{"formula": "Ga₅CuRu₄", "sg": "P4/mmm", "xc": "LDA", "calculated band gap [eV]": 0.00}
{"formula": "Ti5CN4", "sg": "R-3m", "xc": "PBEsol", "calculated band gap [eV]": 0.00}
{"formula": "In₅Ga₂As₂Sb₅", "sg": "R3m", "case": "at 1.5 GPa", "xc": "r2SCAN", "volume [Å³ per atom]": 30.6}
{"formula": "RhLiSe₂", "sg": "P3̄m1", "case": "at 4 GPa", "xc": "HSE06", "calculated band gap [eV]": 1.21}
{"formula": "HfSnS4", "sg": "C2/m", "xc": "rev-vdW-DF2", "volume [Å³ per atom]": 22.7}
{"formula": "PbSnMo₆", "sg": "P4/mmm", "xc": "PET-MAD-S 1.6 (machine-learned potential)", "volume [Å³ per atom]": 16.9}
{"formula": "CV₂", "sg": "P3̄m1", "case": "+2% biaxial strain in the (11-20) plane", "xc": "PBEsol", "density of states within about 0.2 eV of the Fermi level [states/eV per atom]": 0.522, "mean Fermi velocity [10⁵ m/s]": 2.052, "energy relative to the unstrained cell [meV/atom]": 12.94, "mean in-plane stress, positive in tension [GPa]": 9.483}
{"formula": "In₆N₅As", "sg": "P31m", "xc": "PET-OMAD-S (machine-learned potential)", "shear modulus (Hill average) [GPa]": 44.74, "Young's modulus (Hill average) [GPa]": 118.5, "elastic constant C11 [GPa]": 177.0, "elastic constant C12 [GPa]": 84.34, "elastic constant C13 [GPa]": 72.67, "elastic constant C33 [GPa]": 196.0}
{"formula": "HfZr2S2Te3Se", "sg": "P1", "case": "Cm order with 31% unlike pairs", "xc": "PET-MAD-S 1.6 (machine-learned potential)", "remark": "doubtful: it includes the strain energy of another functional's geometry", "energy relative to the Cm order with 44% unlike pairs [meV/atom]": 0.242}
{"formula": "Hg₄Mg₃Se₂Te₅", "sg": "R3m", "case": "-0.8% uniaxial strain along [0001]", "xc": "PET-OMat-S (machine-learned potential)", "volume [Å³ per atom]": 33.5}
{"formula": "SnZn₂SiO₆", "sg": "R3", "xc": "r2SCAN", "bulk modulus [GPa]": 231}
{"formula": "ordered Mg₀.₅Hg₀.₅Te", "sg": "Pmn2₁", "case": "+0.75% uniaxial strain along [010]", "xc": "TPSSh", "calculated smallest direct gap [eV]": 1.278}
{"formula": "C₈H₇ClO₂Ru", "sg": "P1̄", "case": "at 4 GPa", "xc": "HSE06+D3", "longest distance from C to its first shell of neighbours [Å]": 1.474, "change in volume [%]": -19.53}
{"formula": "MnTiO₃-II", "experimental value": "MnTiO3 (R-3): volume = 10.89 Å³/atom (diffraction)", "xc": "PBEsol", "volume [Å³ per atom]": 10.5}
{"formula": "Co₄Pd₄Fe", "sg": "C2/m", "xc": "PBEsol+DMFT", "largest lasting moment of a d shell in the paramagnet [μB]": 2.805, "largest instantaneous moment of a d shell [μB]": 2.945}
{"formula": "trilithium vanadate", "sg": "P2/c", "case": "-3% uniaxial strain along [010]", "xc": "LDA", "hole mass (harmonic mean over directions) [m_e]": 1.449}